Computed values

## CuAu-ordered GaP0.5As0.5, Si_P center, 12.5% Si-doped, under +1% (001) epitaxial strain
PBE results
lattice constant a: 4.017 Å
cell length c: 5.591 Å
average nearest-neighbor distance at the 4-coordinate dopant site: 2.414 Å
relative variation of the volume per atom: 0.262 %

## YNbO4 (P2/c), (001)-oriented surface, d_slab = 10.5 Å
r2SCAN results
ionization potential (IP): 7.49 eV

## Al (I4/mmm)
PBEsol results
cell volume per atom: 16.2 A^3/atom
lab value: Al (Fm-3m): volume = 16.41 Å³/atom (diffraction)

## C15 NaPt2 (Fd-3m), Sr_Na center, site fraction 1/8
PBE results
remark: doubtful
ΔE_sub: -2.01 eV

## Ga2AlP2Sb (P3m1), (11-20) surface, 4.1 Å film
HSE06 results
ionization potential (IP): 5.91 eV

## Si8O15N (C2)
PBE+D3(BJ) results
maximum site-projected spin moment: 0.912 Bohr magnetons

## ordered Sc0.5In0.5N, (11-20)-cut slab, around 7 Å in thickness
HSE06 results
computed electronic band gap: 2.34 eV

## Al2NP (R-3m), (11-20)-oriented surface, d_slab = 6.3 Å
PBEsol results
density of electronic states g(E) within roughly 0.2 eV on either side of the Fermi level: 0.143 states/eV per atom